Simulation summary

NaNbS₂ (P6̄m2) by PET-MAD-S 1.6 (machine-learned potential) → average κL at room temperature 15.87 W/m-K, lattice thermal conductivity perpendicular to the c axis at room temperature 20.79 W/m-K, lattice thermal conductivity parallel to c (300 K) 6.020 W/m-K, directionally averaged lattice thermal conductivity at room temperature without isotope scattering 15.93 W/m-K
SrFeRhP₂ (I4̄m2) by optPBE-vdW → DOS within ~0.4 eV of EF 0.490 states/eV per atom
TiSiO4 (I-4), +3% biaxial strain in the (001) plane by MS-B86bl → strain energy 9.707 meV atom⁻¹, mean in-plane stress σ∥ (positive = tensile) 2.605 GPa
AlNbO4 (F-43m), at 2 GPa by HSE06+BSE (remark: doubtful: the reference from which the result counts may be unsound) → Eb (lowest direct exciton) 2.875 eV
Lu₂ScInO (P4/mmm) by GGA-PBEsol → heat of formation -1.45 eV atom⁻¹
GeO2 (Pa-3) by r²SCAN → polycrystalline shear modulus in the Voigt-Reuss-Hill approximation 173.7 GPa, Young's modulus (Voigt–Reuss–Hill average) 432.4 GPa, C11 512.0 GPa, C12 166.9 GPa, C44 174.5 GPa; vs measured: GeO2 (amorphous): shear modulus 18.7 GPa (glass, listed for glass transition range); GeO2 (amorphous, glass): Young's modulus 43.3 GPa
Cd3Zn2Te5 (R3m), +3% uniaxial strain along [11-20], other dimensions held by HSEsol → theoretical direct band gap 1.466 eV, strain energy 6.204 meV atom⁻¹, uniaxial stress (tension positive) 2.066 GPa; vs measured: Zn0.40Cd0.60Te (alloy, F-43m): band gap 1.84 eV (film, 4.5 K, exciton photoluminescence plus binding energy)
MnOsSi₄ (P4/mmm) by TASK → theoretical electronic band gap 0.00 eV
ZrNi2P2 (I4/mmm) by r²SCAN → c-axis resistivity–mean free path product 16.12 10⁻¹⁶ Ω m²
Mo2SnC (P-6m2) by HSE06 → heat of formation 0.25 eV atom⁻¹
TiPtSi (F4̄3m), at 2 GPa by PET-OMAD-S (machine-learned potential) → average κL at room temperature 30.85 W/m-K, directionally averaged lattice thermal conductivity at room temperature without isotope scattering 32.45 W/m-K
Y₄Ir₃Pd (P4/mmm) by HISS → theoretical electronic band gap 0.00 eV
SrCdBiF (P4/nmm), -2% uniaxial strain along [110] by HSE06 (remark: without LO-TO splitting) → highest phonon wavenumber at q = 0 (without LO–TO splitting) 225 cm⁻¹
Y₂ScPt₆Pd₃ (C2/m), -1.5% biaxial strain in the (010) plane by r²SCAN (remark: without LO-TO splitting) → highest phonon wavenumber at q = 0 (without LO–TO splitting) 232 cm⁻¹
MnPd2PtO6 (Cmmm), +0.75% biaxial strain in the (001) plane by TASK → net magnetization 0.47 μ_B/atom
cubic BaFeO₃, at 3 GPa by HSE06 → net magnetization 0.80 μ_B/atom; vs measured: BaFeO3 (cubic perovskite, Pm-3m) at ambient pressure: saturation moment per atom 0.7 μB (powder, in a saturating field, magnetisation)
MoSi (Pm-3m) by r²SCAN → volume 13.9 Å^3/atom
ordered GaP₀.₅Sb₀.₅ (R3m) by MACE-MPA-0 (machine-learned potential) → lowest ω_opt(Γ) (< 0 if imaginary) 38.21 cm⁻¹
Cu₂Al₃ (P3̄m1), +1% uniaxial strain along [11-20] by EAM (force field) → strain energy 1.177 meV atom⁻¹, uniaxial stress (tension positive) 2.783 GPa
Sr₂CdSe₂F₂ (P4̄m2), on the lattice of Ba2CdSe2F2 by r²SCAN → lowest ω_opt(Γ) (< 0 if imaginary) 43.31 cm⁻¹, mean electronic dielectric constant ε∞ 4.468, long-wavelength index of refraction (isotropic average) 2.114
defect chalcopyrite cadmium thioaluminate (I4̄) by GGA-PBEsol → bulk modulus B 41 GPa; vs measured: bulk modulus 44.6 GPa (powder, high-pressure X-ray diffraction)
Sr₂RuGa (R3m), +0.75% biaxial strain in the (0001) plane by r2SCAN+rVV10 → theoretical electronic band gap 0.00 eV
CaRhP (P6₃/mmc) by GGA-PBEsol → DOS within ~0.2 eV of EF 0.650 states/eV per atom, polycrystalline shear modulus in the Voigt-Reuss-Hill approximation 32.96 GPa, Young's modulus (Voigt–Reuss–Hill average) 88.96 GPa, C11 199.5 GPa, C12 145.2 GPa, C13 52.28 GPa
Fe₃PbSi₂ (P6̄m2) by AM05 (remark: doubtful: it includes the strain energy of another functional's geometry) → heat of formation 0.07 eV atom⁻¹
Pb5SeTe4 (C2/m) by HSE06 → heat of formation -0.49 eV atom⁻¹
Ni2B (P-62m) by MACE-MPA-0 (machine-learned potential) → C44 158.9 GPa, Poisson's ratio νH in the Hill approximation 0.357, polycrystalline P-wave velocity 6.440 km s⁻¹, polycrystalline shear wave velocity 3.033 km s⁻¹, elastic-constant Debye temperature TD 490.5 K
SrZrAs₂O₈ (C2/m), at 8 GPa by HSE06 → theoretical direct band gap 5.658 eV
MgZn₄S₄Se (R3m) by GGA-PBEsol → static dielectric constant ε0 8.8
Sn₂TiSiO₆ (R3), on the lattice of Sn2HfSiO6 by r2SCAN+rVV10 → theoretical direct band gap 1.512 eV
ordered Si₀.₅Ge₀.₅O₂ (P1) by mTASK → theoretical direct band gap 6.977 eV
Hf2GeN (P63/mmc), -2.4% biaxial strain in the (0001) plane by r²SCAN → lattice strain perpendicular to the (0001) planes 2.676 %
IrSnSe₄ (C2/m), -0.8% biaxial strain in the (100) plane by vdW-DF-cx → DOS within ~0.2 eV of EF 0.633 states/eV per atom, strain energy 1.347 meV atom⁻¹, mean in-plane stress σ∥ (positive = tensile) -1.125 GPa